Simulation summary

When lanthanum zirconate pyrochlore is calculated with DFT-PBE, the G_iso is 83.0 GPa, the Young's modulus of a randomly oriented polycrystal is 212 GPa, the isotropic transverse contraction ratio is 0.275, the elastic stiffness c11 is 263 GPa, the elastic stiffness c12 is 103 GPa and the elastic stiffness c13 is 103 GPa. Experiment gives it a shear modulus of 94.2 GPa (pyrochlore, ceramic, 298 K, fully dense value, ultrasonic pulse-echo), a Young's modulus of 236.2 GPa (polycrystal, 95.5% dense, pulse-echo) and a Poisson's ratio of 0.268 (pyrochlore, 298 K, ultrasonic pulse-echo).
When eulytine (bismuth orthosilicate) is calculated with BLYP, the G_iso is 45.2 GPa, the Young's modulus of a randomly oriented polycrystal is 102 GPa, the isotropic transverse contraction ratio is 0.132, the elastic stiffness c11 is 108 GPa, the elastic stiffness c12 is 15.4 GPa and the elastic stiffness c13 is 15.4 GPa.
We ran revPBE+D3 on Ba2YCu3O7 (space group Pmmm) and found that its G_iso is 58.7 GPa, its Young's modulus of a randomly oriented polycrystal is 151 GPa, its isotropic transverse contraction ratio is 0.286, its elastic stiffness c11 is 220 GPa, its elastic stiffness c12 is 118 GPa and its elastic stiffness c13 is 63.9 GPa. Measurements on it find a shear modulus of 38.5 GPa (291 K, bulk YBCO with microcracks), a Young's modulus of 157.9 GPa (powder, 0 K, ultrasonic pulse-echo) and a Poisson's ratio of 0.26 (nominal oxygen content).
We ran LAK on fluorite cadmium fluoride (space group Fm-3m, #225) and found that its G_iso is 37.9 GPa, its Young's modulus of a randomly oriented polycrystal is 102 GPa, its isotropic transverse contraction ratio is 0.352, its elastic stiffness c11 is 194 GPa, its elastic stiffness c12 is 76.5 GPa and its elastic stiffness c13 is 76.5 GPa. Measurements on CdF2 (Fm-3m) find a shear modulus of 33 GPa, a Poisson's ratio of 0.36 (fluorite, 295 K, Hill average of single-crystal constants, ultrasonic pulse), a C11 of 184 GPa (cubic) and a C12 of 66.2 GPa (fluorite, single crystal, 295 K).
We ran optB86b-vdW on cubic aluminum antimonide and found that its G_iso is 29.3 GPa, its Young's modulus of a randomly oriented polycrystal is 74.1 GPa, its isotropic transverse contraction ratio is 0.265, its elastic stiffness c11 is 79.5 GPa, its elastic stiffness c12 is 39.2 GPa and its elastic stiffness c13 is 39.2 GPa. When it is measured, the shear modulus is 33 GPa (polycrystal, 298 K), the Young's modulus is 79.4 GPa (zincblende, isotropic polycrystal average), the Poisson's ratio is 0.26 (polycrystal, 298 K), the C11 is 89.39 GPa (sphalerite, 300 K, ultrasonic wave propagation) and the C12 is 44.2 GPa (ZnS type, single crystal, adiabatic).
We ran vdW-DF2 on scheelite-type CaMoO4 (space group I41/a) and found that its G_iso is 36.9 GPa, its Young's modulus of a randomly oriented polycrystal is 95.2 GPa, its isotropic transverse contraction ratio is 0.290, its elastic stiffness c11 is 133 GPa, its elastic stiffness c12 is 52.9 GPa and its elastic stiffness c13 is 48.7 GPa. When it is measured, the shear modulus is 40 GPa (tetragonal, single crystal, 298 K, Hill average of single-crystal constants, adiabatic, ultrasonic pulse), the Young's modulus is 103 GPa, the Poisson's ratio is 0.291 (293 K, Hill average from single-crystal elastic constants), the C11 is 144.7 GPa (single crystal), the C12 is 66.4 GPa (single crystal) and the C13 is 46.6 GPa (tetragonal, single crystal, 298 K).
When CoFe2O4 (space group Imma) is calculated with DFT-r2SCAN, the G_iso is 70.1 GPa, the Young's modulus of a randomly oriented polycrystal is 188 GPa and the isotropic transverse contraction ratio is 0.339. Experiment gives CoFe2O4 (Fd-3m) a Poisson's ratio of 0.307 (polycrystal, 95% dense, ultrasonic longitudinal and transverse speeds).
We ran SCAN on galena (PbS) (space group Fm-3m) and found that its G_iso is 33.3 GPa, its Young's modulus of a randomly oriented polycrystal is 83.4 GPa, its isotropic transverse contraction ratio is 0.251, its elastic stiffness c11 is 138 GPa, its elastic stiffness c12 is 14.7 GPa and its elastic stiffness c13 is 14.7 GPa. Measurements on PbS (Fm-3m) find a shear modulus of 33 GPa (cubic, polycrystal, 293 K), a Young's modulus of 84 GPa (cubic, 293 K, polycrystal average from single-crystal data), a Poisson's ratio of 0.28 (300 K, ultrasonic pulse-echo), a C11 of 127 GPa (rock salt, 300 K) and a C12 of 29.8 GPa (galena, single crystal, 298 K).
We ran HSEsol on α-As2Te3 (space group C2/m) and found that its G_iso is 20.4 GPa, its Young's modulus of a randomly oriented polycrystal is 49.1 GPa, its isotropic transverse contraction ratio is 0.204, its elastic stiffness c11 is 39.4 GPa, its elastic stiffness c12 is 8.4 GPa and its elastic stiffness c13 is 8.7 GPa.
When rock-salt niobium carbide (space group Fm-3m, #225) is calculated with DFT-PBE, the G_iso is 205 GPa, the Young's modulus of a randomly oriented polycrystal is 502 GPa, the isotropic transverse contraction ratio is 0.223, the elastic stiffness c11 is 662 GPa, the elastic stiffness c12 is 122 GPa and the elastic stiffness c13 is 122 GPa. As measured, it has a shear modulus of 182 GPa, a Young's modulus of 429 GPa (polycrystal, 300 K, nanoindentation), a Poisson's ratio of 0.22 (experiment of Brown et al. 1966), a C11 of 620 GPa (rock salt, single crystal) and a C12 of 200 GPa (rock salt, single crystal).
When jadarite LiNaHSiB3O8 is calculated with DFT-PBE, the G_iso is 34.8 GPa, the Young's modulus of a randomly oriented polycrystal is 85.6 GPa, the isotropic transverse contraction ratio is 0.229, the elastic stiffness c11 is 117 GPa, the elastic stiffness c12 is 24.7 GPa and the elastic stiffness c13 is 10.4 GPa.
When rock-salt TaC (space group Fm-3m) is calculated with r2SCAN0, the G_iso is 254 GPa, the Young's modulus of a randomly oriented polycrystal is 617 GPa, the isotropic transverse contraction ratio is 0.216, the elastic stiffness c11 is 827 GPa, the elastic stiffness c12 is 130 GPa and the elastic stiffness c13 is 130 GPa. Experiment gives it a shear modulus of 221 GPa, a Young's modulus of 560 GPa, a Poisson's ratio of 0.24 (experiment of Brown et al. 1966), a C11 of 550 GPa (B1, single crystal, neutron data) and a C12 of 150 GPa (B1, single crystal, neutron data).
When spinel manganese ferrite (space group Fd-3m, #227) is calculated with DFT-HSE06, the G_iso is 67.3 GPa, the Young's modulus of a randomly oriented polycrystal is 179 GPa, the isotropic transverse contraction ratio is 0.330, the elastic stiffness c11 is 234 GPa, the elastic stiffness c12 is 146 GPa and the elastic stiffness c13 is 146 GPa.
We ran DFT (LDA) on cubic Laves phase lanthanum dialuminide (space group Fd-3m, #227) and found that its G_iso is 47.3 GPa, its Young's modulus of a randomly oriented polycrystal is 117 GPa, its isotropic transverse contraction ratio is 0.238, its elastic stiffness c11 is 150 GPa, its elastic stiffness c12 is 36.8 GPa and its elastic stiffness c13 is 36.8 GPa. In experiments on it, the C11 is 144 GPa.
We ran AM05 on MnAl2O4 spinel (space group Fd-3m) and found that its G_iso is 76.1 GPa, its Young's modulus of a randomly oriented polycrystal is 201 GPa, its isotropic transverse contraction ratio is 0.321, its elastic stiffness c11 is 265 GPa, its elastic stiffness c12 is 149 GPa and its elastic stiffness c13 is 149 GPa. Measurements on MnAl2O4 (Fd-3m) find a shear modulus of 88.7 GPa (single crystal, Brillouin scattering), a C11 of 271.3 GPa (single crystal, Brillouin scattering) and a C12 of 164.8 GPa (single crystal, Brillouin scattering).
We ran BLYP on wurtzite cadmium selenide and found that its G_iso is 14.8 GPa, its Young's modulus of a randomly oriented polycrystal is 39.3 GPa, its isotropic transverse contraction ratio is 0.329, its elastic stiffness c11 is 59.1 GPa, its elastic stiffness c12 is 30.8 GPa and its elastic stiffness c13 is 24.2 GPa. In experiments on CdSe (P63mc), the shear modulus is 15 GPa (polycrystal, 298 K), the Young's modulus is 50 GPa, the Poisson's ratio is 0.37, the C11 is 74 GPa (hexagonal, class 6mm), the C12 is 45.16 GPa (hexagonal, single crystal, 298 K) and the C13 is 39.3 GPa (hexagonal, point group 6mm, single crystal).
When Bi12GeO20 (space group I23, #197) is calculated with HSE06+D3, the G_iso is 38.8 GPa, the Young's modulus of a randomly oriented polycrystal is 98.1 GPa, the isotropic transverse contraction ratio is 0.262, the elastic stiffness c11 is 145 GPa, the elastic stiffness c12 is 30.8 GPa and the elastic stiffness c13 is 30.8 GPa. In the lab, it shows a shear modulus of 34.95 GPa (cubic, single crystal, 295 K, Hill average of single-crystal constants, adiabatic, resonance), a Young's modulus of 82 GPa, a Poisson's ratio of 0.216 (cubic, single crystal, 295 K, Hill average of single-crystal constants, adiabatic, resonance), a C11 of 125 GPa (cubic, single crystal, 298 K) and a C12 of 30.5 GPa (single crystal, constant electric field).
We ran optB86b-vdW on cubic Laves phase Cr2Nb and found that its G_iso is 59.7 GPa, its Young's modulus of a randomly oriented polycrystal is 165 GPa, its isotropic transverse contraction ratio is 0.384, its elastic stiffness c11 is 307 GPa, its elastic stiffness c12 is 204 GPa and its elastic stiffness c13 is 204 GPa. As measured, it has a shear modulus of 79.6 GPa (experiment quoted from Chu et al. 1995), a Young's modulus of 220 GPa (Laves, 298 K, approximate value) and a Poisson's ratio of 0.32 (experiment quoted from Thoma et al. 1997).
We ran BEEF-vdW on TbB4 (space group P4/mbm) and found that its G_iso is 146 GPa, its Young's modulus of a randomly oriented polycrystal is 346 GPa, its isotropic transverse contraction ratio is 0.183, its elastic stiffness c11 is 447 GPa, its elastic stiffness c12 is 79.8 GPa and its elastic stiffness c13 is 37.8 GPa.
When zinc-blende copper(I) bromide is calculated with AM05, the G_iso is 14.1 GPa, the Young's modulus of a randomly oriented polycrystal is 38.7 GPa, the isotropic transverse contraction ratio is 0.371, the elastic stiffness c11 is 60.4 GPa, the elastic stiffness c12 is 45.0 GPa and the elastic stiffness c13 is 45.0 GPa. Experiment gives it a C11 of 43.5 GPa and a C12 of 34.9 GPa.
When Be4B (tetraberyllium boride) (space group P4/nmm, #129) is calculated with B3LYP, the G_iso is 154 GPa, the Young's modulus of a randomly oriented polycrystal is 339 GPa, the isotropic transverse contraction ratio is 0.0961, the elastic stiffness c11 is 381 GPa, the elastic stiffness c12 is -10.7 GPa and the elastic stiffness c13 is 51.9 GPa. Experimentally, it has a shear modulus of 135 GPa (ceramic, contains BeO and BeB2 impurities, some porosity) and a Poisson's ratio of 0.094 (ceramic, 1.5% voids).
When NaNO2 (space group Imm2) is calculated with r2SCAN0, the G_iso is 13.9 GPa, the Young's modulus of a randomly oriented polycrystal is 36.3 GPa, the isotropic transverse contraction ratio is 0.307, the elastic stiffness c11 is 38.6 GPa, the elastic stiffness c12 is 24.8 GPa and the elastic stiffness c13 is 11.9 GPa.
When α-bismuth ferrite is calculated with PBE+U, the G_iso is 39.3 GPa, the Young's modulus of a randomly oriented polycrystal is 104 GPa, the isotropic transverse contraction ratio is 0.325, the elastic stiffness c11 is 204 GPa, the elastic stiffness c12 is 108 GPa and the elastic stiffness c13 is 44.8 GPa. Experiment gives it a C11 of 215 GPa (by acoustic pump-probe spectroscopy, on a single crystal).
We ran BEEF-vdW on CuCrO2 (space group R-3m) and found that its G_iso is 53.1 GPa, its Young's modulus of a randomly oriented polycrystal is 142 GPa, its isotropic transverse contraction ratio is 0.334, its elastic stiffness c11 is 196 GPa, its elastic stiffness c12 is 63.4 GPa and its elastic stiffness c13 is 116 GPa. When it is measured, the C11 is 242 GPa (experimental value quoted from Aktas et al.).